DFT results

Formula & Space group & System & expt. & Theory & Result \\
\hline
B1 strontium telluride & - & - & - & derived from a search for surface states (r2SCAN+rVV10) & semilocal E$_g$(surface)/E$_g$(bulk) 100 % \\
thallium cadmium triiodide (TlCdI$_3$) & Pnma, orthorhombic & - & - & r2SCAN meta-GGA & mass density 6.16 g/cm³; energy above the convex hull of competing phases 5 meV/atom; cohesive energy (E$_{coh}$) 2.12 eV atom⁻¹ \\
intermetallic CoAl$_2$ & Fm-3m, cubic & - & - & r2SCAN meta-GGA & mass density 4.24 g/cm³; energy above the convex hull of competing phases 251 meV/atom; cohesive energy (E$_{coh}$) 4.16 eV atom⁻¹; total DOS at the Fermi energy 0.63 per eV per atom \\
barium cobalt oxide (Ba$_3$Co$_{10}$O$_{17}$) & R-3m, rhombohedral & - & volume 11.20 Å³/atom (296 K, diffraction) & r2SCAN meta-GGA & mean atomic volume 11.1 Å3/atom \\
gallium aluminum nitride (GaAlN$_2$) & Pna2$_1$, orthorhombic & - & - & r2SCAN+rVV10 & mass density 4.78 g/cm³; energy above the convex hull of competing phases 2 meV/atom; cohesive energy (E$_{coh}$) 5.29 eV atom⁻¹ \\
Hf7Sn8VF48 & I4/mmm & - & - & r2SCAN0 & computed electronic band gap 3.68 eV \\
SrIr2Zn9 & I41/amd & (110) surface & - & the study of adsorption in HSE06+D4 (starting from r2SCAN's structures) & energy of adsorption of OH from the D4-corrected HSE06 hybrid functional -1.17 eV; Cl adsorption energy (HSE06+D4) -2.06 eV; ΔΔE_ads(Cl − OH) with the D4-corrected HSE06 hybrid functional -0.90 eV \\
intermetallic Mg$_2$Rh$_3$Sn & Cmmm, orthorhombic & - & - & r2SCAN meta-GGA & mean atomic volume 15.3 Å3/atom \\